A neutral vacant Se site (next to 1 Bi and 5 Sb) in a sheet of BiSb3Se3Te3 (periodic cell with 20 atoms) was studied in PBEsol+D3(BJ) (remark: doubtful), where its CBM depth below vacuum equals 4.16 eV.
orthorhombic chromium tantalate(100) surface (space group Pmn2_1) (t_film = 6.1 Å) was studied in PBEsol, where its CBM depth below vacuum equals 4.78 eV.
Within PBE, a sheet of SnGe3S2Se6 (remark: doubtful) is found to have a CBM depth below vacuum of 5.50 eV.
The (110) surface of LiF (space group Fm-3m) (9.9 Å film) was studied in PBEsol, where its CBM depth below vacuum equals 0.96 eV. As measured, LiF (Fm-3m) has an electron affinity of 1 eV (nanostructure, 15 nm nanocrystalline film on Si(001), not epitaxial, (e).
Within LDA, rutile hafnium oxide(110) surface (space group P4_2/mnm) (t_film = 13.5 Å) is found to have a CBM depth below vacuum of 4.10 eV. Experimentally, HfO2 (phase not stated) has an electron affinity of 2.5 eV.
Within r2SCAN+D3(BJ), the (001) surface of CdO (space group Fm-3m) (18.8 Å film) is found to have a CBM depth below vacuum of 4.79 eV.
Within PBE, a nanosheet of ZnGeO2 (remark: doubtful) is found to have a CBM depth below vacuum of 3.17 eV.
chalcopyrite copper gallium diselenide(110) surface (space group I-42d) (t_film = 8.0 Å) was studied in LDA, where its CBM depth below vacuum equals 4.36 eV. When CuGaSe2 (I-42d) is measured, the electron affinity is 4 eV.
Within HSE06@PBE, tetragonal Ba3ZnP2S(110) surface (space group P4/mmm) (t_film = 9.9 Å) is found to have a CBM depth below vacuum of 2.65 eV.
A nanosheet of Pb6SnGeI16 was studied in PBE+D3, where its CBM depth below vacuum equals 3.77 eV.
orthorhombic GaAl2PAs2(010) surface (space group Imm2) (t_film = 18.0 Å) was studied in HSE06@PBE, where its CBM depth below vacuum equals 3.98 eV.
Within PBEsol, a neutral Te vacancy (next to 2 Bi and 1 Sb) in a sheet of BiSbSeTe2 (20-atom cell) (remark: doubtful) is found to have a CBM depth below vacuum of 4.26 eV.
Within PBEsol, the (111) facet of cubic diamond (carbon) (H-capped slab of thickness 8.2 Å) is found to have a CBM depth below vacuum of 0.81 eV.
A nanosheet of monoclinic HfSnS2Se2 (space group Pm) (2 layers thick) was studied in HSE06 (remark: doubtful), where its CBM depth below vacuum equals 6.11 eV.
Within r2SCAN, a nanosheet of rhombohedral Hf3S5Se (space group R3) (2 layers thick) is found to have a CBM depth below vacuum of 5.08 eV.
A nanosheet of 3R-indium monoselenide (3 layers thick) was studied in r2SCAN, where its CBM depth below vacuum equals 4.51 eV. In experiments on InSe (layered, R3m), the electron affinity is 4.45 eV (few layers).